formula  space group  case  expt.  theory  remark  result
Fr2CuIr(CN)6  Fm-3m  -  -  r2SCAN+rVV10  -  ΔHf -0.10 eV/atom
ordered Ba0.5Sr0.5O  P-6m2  -  -  HSEsol  -  ΔHf -2.69 eV/atom
Ta3PoI7  P3m1  -  -  HSE  -  calculated min. direct gap 1.07 eV
Na6MgSeS3  P63mc  species: Na  -  r²SCAN  -  energy to give off solid Na 1.8 eV per Na atom; weight loss as sodium in the first decomposition step 6.8 %
L21 Pd2TiIn  -  -  -  GGA-PBE  -  net magnetic moment μ 0.00 Bohr magnetons per atom
Zr2AlN  P63/mmc  -  -  r2SCAN+rVV10  -  net magnetic moment μ 0.00 Bohr magnetons per atom
double perovskite Ba2LuRuO6  -  -  volume 14.15 Å³/atom (diffraction)  r²SCAN  -  average volume per atom 14.2 A^3/atom
CsRbZrF6  R3  -  -  HSE  -  calculated min. direct gap 9.09 eV
Mn2Co2Zn  R-3m  -  -  r²SCAN  -  ΔHf -0.05 eV/atom
ScHBr2  P63/mmc  -  -  G0W0 with the Bethe-Salpeter equation (from r2SCAN)  -  lowest direct excitonic transition energy from G₀W₀ and the Bethe–Salpeter equation 4.03 eV; calculated exciton binding energy included in the optical gap 0.49 eV
CsCu3Se2  C2/m  -  -  r²SCAN  the crystal is unstable  exothermicity of the O2 uptake reaction 3.27 eV per molecule
double perovskite Ba2CaWO6  Fm-3m  -  -  GGA-PBE  -  shear modulus of elasticity 61 GPa; elastic modulus (E) 156 GPa
Li3Ni3ReO8  R-3m  -  -  r2SCAN+U  -  maximum local moment m_max 1.63 μ_B; magnetisation μ0M 0.00 T; energetic preference for ferromagnetism over the lowest-lying alternative ordering -17 meV per magnetic atom
TlVCl3  P63/mmc  -  -  r²SCAN  -  ΔHf -1.53 eV/atom
α-CdSO4  -  -  -  GGA-PBE  -  bulk modulus K 52 GPa
CaAlSiH  P3m1  -  -  DD-r2SCANH  -  DD-r²SCANH direct–fundamental gap difference Eg,dir − Eg 0.81 eV
GdVWO6  Pc  -  -  r²SCAN  -  volumetric mass density 7.38 g/cm3; energy of cohesion 6.56 eV/atom
PbSbF7  P-1  -  -  r2SCAN+rVV10  -  hydrolysis energy (forming HF) 0.50 eV per H₂O
FeOCl  Pmn21  -  FeOCl (orthorhombic): formation enthalpy -410 kJ/mol  r2SCAN+U  -  ΔHf -1.35 eV/atom
LaIrSi  P63/mmc  -  LaIrSi (P213): volume 21.47 Å³/atom (diffraction)  GGA-PBE  -  average volume per atom 21.9 A^3/atom
LiAl2NbO6  R3  -  -  r²SCAN  -  calculated Eg 4.17 eV
LuYO3  R3c  -  -  r²SCAN  -  average volume per atom 14.0 A^3/atom
Fr2TeAt6  Fm-3m  -  -  the RPA on the volume (on PBEsol's orbitals)  -  V0 (RPA) 47.49 A^3/atom
perovskite BaZrS3  Pnma  -  -  r2SCAN+rVV10  -  ΔE for S(s) release 2.06 eV/atom; weight loss as sulfur in the first decomposition step 3.3 %